DFT results

## YbCrMnP2 in #119
DFT-r2SCAN results
intraband plasma frequency: 2.04 eV
root-mean-square Fermi velocity: 1.93 ×10⁵ m/s
ρλ: 25.8 ×10⁻¹⁶ Ω m²
min. plasma freq.: 2.01 eV
Drude plasma energy (maximum over directions): 2.11 eV
product of resistivity and electron mean free path along the most favourable axis: 25.1 ×10⁻¹⁶ Ω m²

## PdPt2As in #63
DFT-r2SCAN results
intraband plasma frequency: 4.84 eV
root-mean-square Fermi velocity: 6.59 ×10⁵ m/s
ρλ: 14.4 ×10⁻¹⁶ Ω m²
min. plasma freq.: 4.17 eV
Drude plasma energy (maximum over directions): 5.30 eV
product of resistivity and electron mean free path along the most favourable axis: 13.0 ×10⁻¹⁶ Ω m²

## SrCa4Au2 in #11
DFT-r2SCAN results
intraband plasma frequency: 2.69 eV
root-mean-square Fermi velocity: 3.34 ×10⁵ m/s
ρλ: 24.6 ×10⁻¹⁶ Ω m²
min. plasma freq.: 2.51 eV
Drude plasma energy (maximum over directions): 2.81 eV
product of resistivity and electron mean free path along the most favourable axis: 22.9 ×10⁻¹⁶ Ω m²

## Y2SnSb in #63
r2SCAN+rVV10 results
intraband plasma frequency: 2.62 eV
root-mean-square Fermi velocity: 4.62 ×10⁵ m/s
ρλ: 36.0 ×10⁻¹⁶ Ω m²
min. plasma freq.: 1.96 eV
Drude plasma energy (maximum over directions): 3.47 eV
product of resistivity and electron mean free path along the most favourable axis: 19.8 ×10⁻¹⁶ Ω m²

## Ba2Zn3Ga4Al in P-4m2
DFT-r2SCAN results
intraband plasma frequency: 4.68 eV
root-mean-square Fermi velocity: 7.02 ×10⁵ m/s
ρλ: 16.6 ×10⁻¹⁶ Ω m²
min. plasma freq.: 3.15 eV
Drude plasma energy (maximum over directions): 5.28 eV
product of resistivity and electron mean free path along the most favourable axis: 13.0 ×10⁻¹⁶ Ω m²

## La4S7 in #121
DFT-r2SCAN results
intraband plasma frequency: 3.37 eV
root-mean-square Fermi velocity: 10.8 ×10⁵ m/s
ρλ: 46.6 ×10⁻¹⁶ Ω m²
min. plasma freq.: 0.07 eV
Drude plasma energy (maximum over directions): 4.13 eV
product of resistivity and electron mean free path along the most favourable axis: 31.1 ×10⁻¹⁶ Ω m²

## Hf4Ir5Zn in P4/mmm
DFT-r2SCAN results
intraband plasma frequency: 5.11 eV
root-mean-square Fermi velocity: 5.68 ×10⁵ m/s
ρλ: 11.1 ×10⁻¹⁶ Ω m²
min. plasma freq.: 1.18 eV
Drude plasma energy (maximum over directions): 6.21 eV
product of resistivity and electron mean free path along the most favourable axis: 7.59 ×10⁻¹⁶ Ω m²

## Pd5Au7 in #12
DFT-r2SCAN results
intraband plasma frequency: 5.68 eV
root-mean-square Fermi velocity: 7.30 ×10⁵ m/s
ρλ: 12.2 ×10⁻¹⁶ Ω m²
min. plasma freq.: 5.14 eV
Drude plasma energy (maximum over directions): 6.07 eV
product of resistivity and electron mean free path along the most favourable axis: 10.8 ×10⁻¹⁶ Ω m²

## BaAu2ZnIn in #119
DFT-r2SCAN results
intraband plasma frequency: 5.09 eV
root-mean-square Fermi velocity: 7.01 ×10⁵ m/s
ρλ: 14.6 ×10⁻¹⁶ Ω m²
min. plasma freq.: 3.91 eV
Drude plasma energy (maximum over directions): 5.59 eV
product of resistivity and electron mean free path along the most favourable axis: 12.1 ×10⁻¹⁶ Ω m²

## VCo2Zn in #225
DFT-r2SCAN results
intraband plasma frequency: 3.47 eV
root-mean-square Fermi velocity: 3.90 ×10⁵ m/s
ρλ: 16.8 ×10⁻¹⁶ Ω m²

## Ti6NbIr5 in Immm
DFT-r2SCAN results
intraband plasma frequency: 4.00 eV
root-mean-square Fermi velocity: 4.56 ×10⁵ m/s
ρλ: 14.3 ×10⁻¹⁶ Ω m²
min. plasma freq.: 3.19 eV
Drude plasma energy (maximum over directions): 5.26 eV
product of resistivity and electron mean free path along the most favourable axis: 8.29 ×10⁻¹⁶ Ω m²

## CaLa4Zn in #123
DFT-r2SCAN results
intraband plasma frequency: 2.39 eV
root-mean-square Fermi velocity: 2.69 ×10⁵ m/s
ρλ: 24.8 ×10⁻¹⁶ Ω m²
min. plasma freq.: 1.84 eV
Drude plasma energy (maximum over directions): 2.62 eV
product of resistivity and electron mean free path along the most favourable axis: 21.4 ×10⁻¹⁶ Ω m²

## WCr2 in Fd-3m
DFT-r2SCAN results
intraband plasma frequency: 3.51 eV
root-mean-square Fermi velocity: 2.21 ×10⁵ m/s
ρλ: 10.0 ×10⁻¹⁶ Ω m²

## Ni6Zn5Ge in #65
DFT-r2SCAN results
intraband plasma frequency: 5.71 eV
root-mean-square Fermi velocity: 5.23 ×10⁵ m/s
ρλ: 8.81 ×10⁻¹⁶ Ω m²
min. plasma freq.: 4.50 eV
Drude plasma energy (maximum over directions): 6.33 eV
product of resistivity and electron mean free path along the most favourable axis: 7.23 ×10⁻¹⁶ Ω m²

## SrPtBi2 in Cmcm
r2SCAN+rVV10 results
intraband plasma frequency: 3.95 eV
root-mean-square Fermi velocity: 7.43 ×10⁵ m/s
ρλ: 24.2 ×10⁻¹⁶ Ω m²
min. plasma freq.: 2.61 eV
Drude plasma energy (maximum over directions): 4.88 eV
product of resistivity and electron mean free path along the most favourable axis: 16.5 ×10⁻¹⁶ Ω m²

## ScZr9O20 in P1
DFT-r2SCAN results
intraband plasma frequency: 0.81 eV
root-mean-square Fermi velocity: 1.16 ×10⁵ m/s
ρλ: 98.7 ×10⁻¹⁶ Ω m²
min. plasma freq.: 0.45 eV
Drude plasma energy (maximum over directions): 1.22 eV
product of resistivity and electron mean free path along the most favourable axis: 48.1 ×10⁻¹⁶ Ω m²

## PuPd2Si2 in #139
DFT-r2SCAN results
intraband plasma frequency: 3.16 eV
root-mean-square Fermi velocity: 2.81 ×10⁵ m/s
ρλ: 15.2 ×10⁻¹⁶ Ω m²
min. plasma freq.: 2.96 eV
Drude plasma energy (maximum over directions): 3.25 eV
product of resistivity and electron mean free path along the most favourable axis: 15.1 ×10⁻¹⁶ Ω m²

## CoCr2Te4 in #12
DFT-r2SCAN results
intraband plasma frequency: 2.77 eV
root-mean-square Fermi velocity: 4.78 ×10⁵ m/s
ρλ: 32.8 ×10⁻¹⁶ Ω m²
min. plasma freq.: 2.15 eV
Drude plasma energy (maximum over directions): 3.09 eV
product of resistivity and electron mean free path along the most favourable axis: 26.4 ×10⁻¹⁶ Ω m²

## CaLa4Ga5 in #123
DFT-r2SCAN results
intraband plasma frequency: 3.58 eV
root-mean-square Fermi velocity: 5.30 ×10⁵ m/s
ρλ: 23.3 ×10⁻¹⁶ Ω m²
min. plasma freq.: 3.14 eV
Drude plasma energy (maximum over directions): 3.78 eV
product of resistivity and electron mean free path along the most favourable axis: 20.1 ×10⁻¹⁶ Ω m²

## Fe2Co4GaSi in #166
DFT-r2SCAN results
intraband plasma frequency: 5.46 eV
root-mean-square Fermi velocity: 8.80 ×10⁵ m/s
ρλ: 14.9 ×10⁻¹⁶ Ω m²
min. plasma freq.: 4.97 eV
Drude plasma energy (maximum over directions): 5.69 eV
product of resistivity and electron mean free path along the most favourable axis: 13.8 ×10⁻¹⁶ Ω m²

## Sc2TaPd9 in #123
DFT-r2SCAN results
intraband plasma frequency: 3.32 eV
root-mean-square Fermi velocity: 6.59 ×10⁵ m/s
ρλ: 31.1 ×10⁻¹⁶ Ω m²
min. plasma freq.: 3.31 eV
Drude plasma energy (maximum over directions): 3.33 eV
product of resistivity and electron mean free path along the most favourable axis: 30.4 ×10⁻¹⁶ Ω m²

## In in P63/mmc
DFT-r2SCAN results
intraband plasma frequency: 9.40 eV
root-mean-square Fermi velocity: 14.9 ×10⁵ m/s
ρλ: 8.58 ×10⁻¹⁶ Ω m²
min. plasma freq.: 9.06 eV
Drude plasma energy (maximum over directions): 10.05 eV
product of resistivity and electron mean free path along the most favourable axis: 7.93 ×10⁻¹⁶ Ω m²
observed: In (I4/mmm): plasma energy = 10.9 eV (unrestricted Drude plus two-Lorentz fit)

## Ba2Pt4Ge3Bi in P-4m2
DFT-r2SCAN results
intraband plasma frequency: 3.90 eV
root-mean-square Fermi velocity: 5.07 ×10⁵ m/s
ρλ: 19.1 ×10⁻¹⁶ Ω m²
min. plasma freq.: 2.63 eV
Drude plasma energy (maximum over directions): 4.40 eV
product of resistivity and electron mean free path along the most favourable axis: 14.6 ×10⁻¹⁶ Ω m²

## CuSb in #63
DFT-r2SCAN results
intraband plasma frequency: 6.21 eV
root-mean-square Fermi velocity: 10.3 ×10⁵ m/s
ρλ: 14.1 ×10⁻¹⁶ Ω m²
min. plasma freq.: 3.12 eV
Drude plasma energy (maximum over directions): 8.25 eV
product of resistivity and electron mean free path along the most favourable axis: 8.39 ×10⁻¹⁶ Ω m²

## Mg3NiRh2 in #65
DFT-r2SCAN results
intraband plasma frequency: 5.25 eV
root-mean-square Fermi velocity: 6.10 ×10⁵ m/s
ρλ: 11.6 ×10⁻¹⁶ Ω m²
min. plasma freq.: 4.83 eV
Drude plasma energy (maximum over directions): 5.59 eV
product of resistivity and electron mean free path along the most favourable axis: 9.68 ×10⁻¹⁶ Ω m²

## ScMg3Pd3 in #160
DFT-r2SCAN results
intraband plasma frequency: 4.31 eV
root-mean-square Fermi velocity: 6.13 ×10⁵ m/s
ρλ: 18.7 ×10⁻¹⁶ Ω m²
min. plasma freq.: 4.22 eV
Drude plasma energy (maximum over directions): 4.47 eV
product of resistivity and electron mean free path along the most favourable axis: 16.4 ×10⁻¹⁶ Ω m²

## BaCa3Rh in #194
DFT-r2SCAN results
intraband plasma frequency: 2.10 eV
root-mean-square Fermi velocity: 3.26 ×10⁵ m/s
ρλ: 40.9 ×10⁻¹⁶ Ω m²
min. plasma freq.: 1.66 eV
Drude plasma energy (maximum over directions): 2.78 eV
product of resistivity and electron mean free path along the most favourable axis: 24.0 ×10⁻¹⁶ Ω m²

## Ta2Nb3 in #69
DFT-r2SCAN results
intraband plasma frequency: 7.81 eV
root-mean-square Fermi velocity: 5.62 ×10⁵ m/s
ρλ: 4.87 ×10⁻¹⁶ Ω m²
min. plasma freq.: 7.19 eV
Drude plasma energy (maximum over directions): 8.72 eV
product of resistivity and electron mean free path along the most favourable axis: 3.82 ×10⁻¹⁶ Ω m²

## Fr2RaZn3F12 in #166
DFT-r2SCAN results
intraband plasma frequency: 0.98 eV
root-mean-square Fermi velocity: 1.66 ×10⁵ m/s
ρλ: 87.5 ×10⁻¹⁶ Ω m²
min. plasma freq.: 0.18 eV
Drude plasma energy (maximum over directions): 1.20 eV
product of resistivity and electron mean free path along the most favourable axis: 59.1 ×10⁻¹⁶ Ω m²

## Y12InGa6 in #204
DFT-r2SCAN results
intraband plasma frequency: 0.82 eV
root-mean-square Fermi velocity: 0.91 ×10⁵ m/s
ρλ: 78.9 ×10⁻¹⁶ Ω m²

## Sc2TaRh5B2 in #127
DFT-r2SCAN results
intraband plasma frequency: 3.87 eV
root-mean-square Fermi velocity: 4.94 ×10⁵ m/s
ρλ: 17.4 ×10⁻¹⁶ Ω m²
min. plasma freq.: 1.81 eV
Drude plasma energy (maximum over directions): 6.19 eV
product of resistivity and electron mean free path along the most favourable axis: 7.23 ×10⁻¹⁶ Ω m²

## Ca2Rh5GaGe2 in #127
DFT-r2SCAN results
intraband plasma frequency: 2.77 eV
root-mean-square Fermi velocity: 3.70 ×10⁵ m/s
ρλ: 27.5 ×10⁻¹⁶ Ω m²
min. plasma freq.: 2.11 eV
Drude plasma energy (maximum over directions): 3.75 eV
product of resistivity and electron mean free path along the most favourable axis: 14.1 ×10⁻¹⁶ Ω m²